DFT results

We ran Tersoff (force field) on orthorhombic tridymite (SiO2) (C222_1) and found that its volume per atom is 16 A^3/atom. When it is measured, the volume is 15.08 Å³/atom (diffraction).
When Pb4SnS3Te2(010) (I4mm) (slab thickness = 9.3 Å) is calculated with optB88-vdW (remark: doubtful: it includes the strain energy of another functional's geometry), the specific surface energy is 0.4 J m-2.
When SnGe3 (P-4m2) is calculated with GFN1-xTB (tight binding), the ΔH_mix from the Fd-3m end members Ge and Sn is -144.6 meV/atom.
We ran DFT (r2SCAN) on Ge3C2 (Cm) (remark: doubtful: it includes the strain energy of another functional's geometry) and found that its ΔE_f is 0.8 eV atom⁻¹.
When LiSbS2(001) (C2/c) (slab thickness = 8.2 Å) is calculated with PBE+D3(BJ), the valence band maximum below the vacuum level is 4.3 eV.
We ran DFT-PBE on CdSnS3(11-20) (R-3) (slab thickness = 9.9 Å) and found that its conduction band minimum below the vacuum level is 5.2 eV.
We ran DFT-PBE on chalcopyrite MgSnAs2(110) (I-42d) (slab thickness = 4.3 Å) and found that its valence band maximum below the vacuum level is 5.4 eV.
When Cu substituting for Zn in Be3ZnO3Se (Pm) (1 in 4) is calculated with DFT-PBE (remark: doubtful: it includes the strain energy of another functional's geometry), the ΔE_sub is 0.9 eV.
When NbMoSe4 (Pmmn) is calculated with DFT (LDA) (remark: doubtful: it includes the strain energy of another functional's geometry), the ΔE_f is -0.8 eV atom⁻¹.
We ran MACE-MPA-0 (machine-learned potential) on La2HfZrO7 (Imma) and found that its transverse acoustic velocity v_T in polycrystalline form is 3.508 km/s and its θ_D from elastic constants is 477.5 K.
When a neutral missing Sn atom (next to 4 Ge) in SnGeSi (P3m1) (supercell size: 24 atoms) is calculated with DFT (r2SCAN), the mean density of states in a window of roughly ±0.4 eV centred on E_F is 0.278 states/eV per atom.
We ran MACE-MPA-0 (machine-learned potential) on LiS (P6_3/mmc) and found that its highest Γ-point phonon frequency of the simulation cell is 412.6 cm⁻¹.
When CaCd2C3N6(010) (C2/m) (slab thickness = 16.0 Å) is calculated with SCAN, the valence band maximum below the vacuum level is 5.4 eV.
We ran PET-OMAD-S (machine-learned potential) on LiSbTe2 (P-3m1) and found that its ΔE_f is -0.4 eV atom⁻¹.
When a neutral missing Y atom in YTaO4 (P2_1) (24-atom cell, chemical potentials of the pure elements) is calculated with PET-OMat-S (machine-learned potential), the formation energy is 12.1 eV.
We ran DFT-PBE on Zr3Ti2VC6 (C2/m) and found that its volume per atom is 11 A^3/atom.
When B2 RuAl(110) (slab thickness = 17.0 Å) is calculated with PET-MAD-S 1.6 (machine-learned potential), the specific surface energy is 2.4 J m-2.
We ran AM05 on substitutional O on the N site (next to 4 Sc and 2 Y) in YSc4N5 (I4/m) (with 20% oxygen) and found that its calculated widest band gap in the vicinity of the Fermi level is 0.377 eV and its calculated occupied-unoccupied gap is 0.000 eV.
We ran DFT-PBE on gamma-TeO2(001) (P2_12_12_1) (slab thickness = 17.6 Å) and found that its mean nearest-neighbour distance is 1.892 Å, its slab thickness d between the centres of the outermost atoms is 17.32 Å and its shortest interatomic distance d_min is 1.815 Å.
When MgZn3O4 (P3m1) is calculated with DFT-PBEsol, the a is 3.251 Å, the lattice parameter c is 10.37 Å, the density ρ is 4.978 g/cm3, the mean nearest-neighbour distance is 1.973 Å and the shortest interatomic distance d_min is 1.962 Å.
When HfTiO4(010) (P2/c) (slab thickness = 11.2 Å) is calculated with DFT (r2SCAN), the valence band maximum below the vacuum level is 8.1 eV.
We ran PET-OMat-S (machine-learned potential) on Fe2CoPd (P4/mmm) and found that its bulk modulus B is 170 GPa.
We ran DFT (r2SCAN) on a neutral missing Pd atom in PdSe (P-3m1) (supercell size: 36 atoms) and found that its mean outward displacement of first-shell atoms from the defect site is -0.032 Å and its largest atomic shift in the host crystal is 0.096 Å.
We ran RPBE on a neutral missing Sn atom (site 1 of 2) in Sn2GeSiO8 (P2) (supercell size: 48 atoms) and found that its cell spin magnetic moment is 4 μ_B and its largest single-site spin moment (m_max) is 0.655 μ_B.